Computed values

compound, symmetry, case, functional, remark, result, experiment
cubic Ti₄GeC₃, #215, -, DFT-PBE, -, calculated E_gap (HOMO-LUMO) 0.000 eV, -
GaTeCl, -, "Si-on-Ga substitution (SiGa) in a sheet, substituted fraction x = 1/12", AM05, -, cell spin magnetic moment 1 Bohr magnetons; largest single-site spin moment (m_max) 0.251 Bohr magnetons, -
monoclinic Pb₃Se₂Te, #12, "Ga-on-Pb substitution (GaPb) (site 2 of 2), substituted fraction x = 1/15", DFT-PBE, doubtful, cell spin magnetic moment 0.180 Bohr magnetons; largest single-site spin moment (m_max) 0.027 Bohr magnetons, -
tetragonal CoAg, #123, -, DFT-PBEsol, -, density of states within about 0.4 eV of the Fermi energy 1.217 states/eV per atom; spin polarization near the Fermi level -75.10 %; largest single-site spin moment (m_max) 1.756 Bohr magnetons, -
α-cadmium sulfate(100), -, 6.6 Å thick, DFT-PBE, -, calculated minimum direct band gap 3.118 eV, -
trigonal PdNiAl₃(112̄0), #156, 4.1 Å thick, DFT (LDA), -, mean nearest-neighbor separation 2.437 Å; film thickness (nucleus to nucleus) 2.166 Å; minimum nearest-neighbour distance 2.395 Å, -
hexagonal germanium dioxide(0001), -, 7.5 Å thick, PBEsol+D3, -, calculated minimum direct band gap 2.607 eV, "bulk GeO2 (hexagonal, quartz type, P3121): band gap = 6.6 eV"
SnPb₃TeSSe₂, -, 2D sheet, HSE06@PBE, doubtful, EA 3.0 eV, -
orthorhombic PdAuSn₈, #21, -, DFT-PBE, -, density of states within about 0.2 eV of the Fermi energy 0.418 states/eV per atom, -
Zn3SiGe2N6, C2/m, "neutral Zn vacancy (site 1 of 2), 36-atom cell, from the pure elements", DFT (r2SCAN), -, defect formation enthalpy ΔHf 2.4 eV, -
CdHgZnTe3, -, "(010) film, about 9 Å thick ({100} on the underlying tetragonal axes)", HSE06@PBE, -, calculated minimum direct band gap 1.720 eV, -
rhombohedral RbYS₂, #166, -, DFT-PBE, -, unit cell dimension a 4.076 Å; lattice parameter c 23.02 Å, a = 4.044 Å (X-ray diffraction)
orthorhombic ordered In₀.₇₅Ga₀.₂₅P₀.₅Sb₀.₅, #42, -, DFT-PBEsol, -, average nearest-neighbor distance around Ga (CN = 4) 2.517 Å, -
orthorhombic ordered Si₀.₅Sn₀.₂₅Ge₀.₂₅, #25, "neutral Sn monovacancy (VSn) (site 1 of 2), 24-atom cell, chemical potentials of the pure elements", PET-OMAD-S (machine-learned potential), -, defect formation enthalpy ΔHf 1.7 eV, -
trigonal MgZn₅O₆(101̄0), #157, 14.6 Å thick, DFT-PBEsol, -, ionisation energy 6.3 eV, -
tetragonal RhCo₄, #87, -, PET-OMat-S (machine-learned potential), without LO-TO splitting, highest phonon wavenumber at q = 0 (without LO–TO splitting) 225 cm⁻¹, -
orthorhombic VCoSi(010), #62, 3.5 Å thick, DFT-PBEsol, -, mean nearest-neighbor separation 2.212 Å; film thickness (nucleus to nucleus) 2.367 Å; minimum nearest-neighbour distance 2.171 Å, -
B11 ZrAg(110), #129, 9.7 Å thick, rev-vdW-DF2, -, density of states within about 0.2 eV of the Fermi energy 0.818 states/eV per atom, -
orthorhombic BaSrTiSnO₆, #47, -, rigid-ion Morse (force field), -, volume 13 Å3/atom, -
NbW2MoSe8, P-6m2, "As substituting for Se (site 3 of 4), 1 in 24", PBE+D3(BJ), -, "unit cell dimension a 3.316 Å; lattice parameter c 25.23 Å; ⟨dNN⟩ (dopant site, 3-fold coordination) 2.548 Å; change in average atomic volume -0.437 %", -
orthorhombic nickel monosilicide(001), #62, 5.5 Å thick, DFT-PBEsol, -, density of states within about 0.2 eV of the Fermi energy 0.581 states/eV per atom, -
rhombohedral HgSiCSe, #160, "2D sheet, N = 2 layers", PBE+rVV10L, -, density of states within about 0.2 eV of the Fermi energy 0.355 states/eV per atom, -
3R-calcium disilicide, #166, "As-on-Si substitution (AsSi), substituted fraction x = 1/32", DFT-PBE, doubtful, density of states within about 0.4 eV of the Fermi energy 0.251 states/eV per atom, -
L12 NbRu₃(111), -, 4.5 Å thick, DFT-PBEsol, doubtful: it includes the strain energy of another functional's geometry, surface energy per unit area 2.5 J m-2, -